When antiperovskite FeCo3N is calculated with DFT (LDA), the lowest optical phonon at the zone centre (negative if imaginary) is 121.2 cm⁻¹.
We ran DFT-PBEsol on Tm3PbB (space group Pm-3m) and found that its density of states within about 0.2 eV of the Fermi level is 4.989 states/eV per atom, its spin polarisation near the Fermi level is -84.63 % and its largest spin moment on one atom is 1.450 μB.
We ran DFT-PBEsol on Ti4RuPd (space group P4/mmm) and found that its volume is 15.1 Å³ per atom.
When PbHfS3 (space group R-3) is calculated with DFT-PBEsol, the volume is 24.5 Å³ per atom. When PbHfS3 (Pnma) is measured, the volume is 23.40 Å³/atom (diffraction).
When AgLi2LaBi2 (space group P-3m1) is calculated with DFT (r2SCAN), the hole mass (harmonic mean over directions) is 0.275 m_e, the shear modulus (Hill average) is 14.46 GPa, the Young's modulus (Hill average) is 39.22 GPa, the elastic constant C11 is 86.45 GPa and the elastic constant C12 is 24.35 GPa.
When Al4BiAs2 (space group P1) is calculated with DFT-PBEsol, the volume is 22.5 Å³ per atom.
We ran hybrid DFT (HSE06) on V5NiGe4 (space group Pm) and found that its volume is 15.0 Å³ per atom.
We ran DFT-PBEsol on Ta2Nb2Ru5Co (space group Cm) (Cm order with 60% unlike pairs) (remark: doubtful: it relaxed to a cell whose proportions differ from the given one's by over 8%) and found that its calculated band gap is 0.00 eV.
When Ba4SbAsBr2 (space group I-4m2) is calculated with LAK, the calculated smallest direct gap is 1.000 eV.
We ran SevenNet-0 (machine-learned potential) on Ba5ZnCd5 (space group Amm2) ((001) in-plane biaxial strain of +2%) and found that its energy relative to the unstrained cell is 2.198 meV/atom and its mean in-plane stress, positive in tension is 0.473 GPa.
We ran DFT-PBEsol on V2MoIr9 (space group P4/mmm) and found that its elastic constant C33 is 603.3 GPa, its elastic constant C44 is 281.0 GPa, its Poisson's ratio (Hill average) is 0.229, its longitudinal speed of sound in a polycrystal is 5.919 km/s, its transverse speed of sound in a polycrystal is 3.508 km/s and its elastic Debye temperature is 481.6 K.
When Ta5WMn4 (space group P4/mmm) (at a pressure of 6 GPa) is calculated with DFT-PBEsol, the volume is 14.2 Å³ per atom.